Simulation summary

crystal  space group  case  theory  remark  result  experiment
ordered HfSe₁.₅Te₀.₅  P3̄m1, No. 164  P-3m1 order with 25% unlike pairs  PBE+D3(BJ)  -  density of states within about 0.4 eV of the Fermi level 0.183 states/eV per atom; energy relative to the P3m1 order with 25% unlike pairs -0.002 meV/atom  -
Ba₂Sr₂Co₃F₁₄  P6̄2m, No. 189  -  r2SCAN  -  computed gap between filled and empty bands at the mesh's k-points, which can be wider than the band gap (0 if under 0.1 eV) 1.32 eV  -
SnO₂  P4₂/nmc, No. 137  -  PBEsol+SOC  -  lowest optical phonon at the zone centre (negative if imaginary) -36.12 cm⁻¹  -
YSc2InN4  Pmm2  +0.8% biaxial strain in the (001) plane  HSEsol  -  computed band gap 1.76 eV  -
ordered Si₀.₅Sn₀.₅  Pmma, No. 51  -3.6% biaxial strain in the (100) plane  GFN1-xTB (tight binding)  -  volume 25.9 Å³/atom  -
wolframite-type ScTaO₄  -  -3% biaxial strain in the (001) plane  PET-MAD-S 1.6+D3(BJ) (machine-learned potential)  -  lowest optical phonon at the zone centre (negative if imaginary) 114.2 cm⁻¹  -
TiN  -  -0.75% biaxial strain in the (001) plane  PBE  -  density of states within about 0.2 eV of the Fermi level 0.422 states/eV per atom; mean Fermi velocity 7.032 10⁵ m/s; energy relative to the unstrained cell 2.274 meV/atom; mean in-plane stress, positive in tension -5.003 GPa  -
cubic perovskite SrZrO₃  -  -  rev-vdW-DF2  -  bulk modulus 159 GPa  SrZrO3 (Pnma): bulk modulus = 157 GPa (powder, quoted from McKnight et al. and Knight and Bull)
ordered CoGe₀.₅Si₀.₅  Pmn2₁, No. 31  -  PET-OMat-S (machine-learned potential)  -  volume 12.5 Å³/atom  -
cubic perovskite PbTiO₃  -  started as Pmmm  r2SCAN  -  density 8.230 g/cm³; mean distance to the nearest neighbour 2.133 Å; lattice constant a 3.940 Å; shortest distance from Pb to another atom 2.786 Å  a = 3.96 Å (cubic perovskite); PbTiO3 (P4mm): density = 7.9 g/cm³ (single crystal)
MgZn5O6  P31m  -  HSE06@PBE  -  computed smallest direct gap 2.857 eV  -
A15 Cr₃Ge  -  -1% uniaxial strain along [110]  r2SCAN  -  density of states within about 0.2 eV of the Fermi level 0.709 states/eV per atom; energy relative to the unstrained cell 1.336 meV/atom; uniaxial stress, positive in tension -3.696 GPa  -
BaSrTi₂O₆  Cm, No. 8  -  r2SCAN  -  lattice constant a 5.612 Å; lattice constant b 5.604 Å; lattice constant c 7.925 Å; density 5.552 g/cm³; mean distance to the nearest neighbour 2.069 Å; β of the conventional cell 90.11 °  -
PbCuS₂  P4/mmm, No. 123  on the lattice of PbCuSe2  PW91  -  density of states within about 0.2 eV of the Fermi level 0.723 states/eV per atom; mean Fermi velocity 4.147 10⁵ m/s  -
Pt₃In₃Sn₂  Pmm2, No. 25  -  MACE-MPA-0 (machine-learned potential)  -  volume 22.9 Å³/atom  -
Al5Co2MnPtNi  Pm  on the lattice of Fe5Co2MnPtNi  PBEsol  doubtful  density of states within about 0.2 eV of the Fermi level 0.391 states/eV per atom  -